Calculated properties

WC predicts that Cs2TeCl4I2 (I4/mmm) has a volume of 36.2 Å3/atom.

PBEsol predicts that neutral Sn_Br in La5Sn3Br (P63/mcm, hexagonal) (relative to the pure elements, supercell of 36 atoms) has a ΔE_f of 2.89 eV.

PBEsol predicts that the (101) surface of Hf4ZnGa (P4/mcc, tetragonal) (6.1 Å thick film) has a vacuum work function of 3.87 eV.

MACE-MPA-0 (machine-learned potential) gives Cd_V in A15 V3Pd (Pm-3n, cubic) (site fraction 1/24) a ΔE_sub of 1.09 eV.

rMS-RPBEl gives CaRhZn (Pnma, orthorhombic) (remark: doubtful: it includes the strain energy of another functional's geometry) an enthalpy of formation of -0.35 eV/atom.

As measured, bulk UPtAl (P-62m) has a band gap of 0 eV (a metal, no gap). LDA predicts that the (10-10) surface of UPtAl (P-62m) (11.9 Å film) has a computed band-gap energy of 0.00 eV.

HSE06 predicts that neutral V_Al in HfAuAl (P-6m2, hexagonal) (relative to the pure elements, supercell of 36 atoms) (remark: doubtful: it includes the strain energy of another functional's geometry) has a ΔE_f of 2.71 eV.

r²SCAN+D3(BJ)-ATM gives the (100) surface of Cd2HgSSe2 (Cmc21) (12.8 Å film) an ionization potential (IP) of 5.90 eV.

HSE06 predicts that neutral V_Se (site 2 of 2) in Cd4Se3Te (Amm2, orthorhombic) (supercell size: 32 atoms) has a computed largest spacing between adjacent energy levels near the Fermi level of 1.671 eV and a computed energy separation between the highest filled and lowest empty states of 1.671 eV.

r²SCAN gives In_Cd (site 1 of 3) in Cd3Zn4SSe6 (Cm, monoclinic) (In doping level: 11.1%) a unit-cell edge length a of 13.72 angstrom, a b lattice parameter of 4.097 angstrom, a cell length c of 12.46 angstrom, an avg. dopant–NN distance (4 neighbors) of 2.689 angstrom and a relative variation of the volume per atom of 0.916 %.

r²SCAN gives Zr_Y in KYSiS4 (P21, monoclinic) (site fraction 1/4) a computed largest spacing between adjacent energy levels near the Fermi level of 2.180 eV and a computed energy separation between the highest filled and lowest empty states of 0.638 eV.

HSE06 predicts that GeSi2O6 (C2/c, monoclinic) has a computed largest spacing between adjacent energy levels near the Fermi level of 6.678 eV and a computed energy separation between the highest filled and lowest empty states of 6.678 eV.

HSE06 predicts that Cd_Sc in LaScTl2Se4 (P2/m, monoclinic) (site fraction 1/4) has a computed largest spacing between adjacent energy levels near the Fermi level of 1.166 eV and a computed energy separation between the highest filled and lowest empty states of 0.000 eV.

r²SCAN+D4 gives the (100) surface of CaLa2ThN4 (I4/mmm) (7.7 Å film) a surface energy γ of 0.90 J/m².

PBEsol predicts that Cd_Mg in Mg2MnRh3 (P4/mmm, tetragonal) (site fraction 1/8) has a D(E) averaged from about 0.4 eV below to about 0.4 eV above E_F of 0.759 states/eV per atom, a total spin moment m_s of the cell of 0.041 Bohr magnetons and a largest local spin magnetic moment μ_spin of 3.342 Bohr magnetons.

r²SCAN gives the (010) surface of HfPdSb (Pnma, orthorhombic) (6.5 Å thick film) a vacuum work function of 4.21 eV.

LAK predicts that the (110) surface of K2LiInAs2 (Cmce, orthorhombic) (9.9 Å thick film) has an E_vac − E_CBM of 2.52 eV.

PBEsol predicts that a neutral Sc-on-In antisite in Sc4In2O (I4/mmm) (35-atom cell, from the pure elements) has a ΔE_f of 2.57 eV.

HISS predicts that the (11-20) surface of Cd2HgZn2Se5 (R3m, rhombohedral) (4.2 Å thick film) has an ionization potential (IP) of 6.56 eV.

PBEsol+DMFT predicts that a (110)-oriented film of V2Ga (thickness ≈ 11 Å, Sn substituted for the outermost Ga) has a computed band-gap energy of 0.00 eV.

HSE06 predicts that Fe substituting for Ni (next to 6 Au and 6 Ni) in Ni7Au2 (P-31m) (1 in 21) (remark: doubtful: it includes the strain energy of another functional's geometry) has a ΔE_sub of -0.06 eV.

optB88-vdW gives InAl4P2Sb3 (Cm, monoclinic) (remark: doubtful) a m_e* of 0.34 m₀.

PET-OMat-S (machine-learned potential) gives neutral Te_Hf (11-fold site) in Hf6PtTe2 (P31m, trigonal) (relative to the pure elements, supercell of 27 atoms) a ΔE_f of 0.49 eV.

HISS predicts that the (010) surface of MgY2F8 (C2/m, monoclinic) (10.5 Å thick film) has a computed minimum direct band gap of 9.268 eV.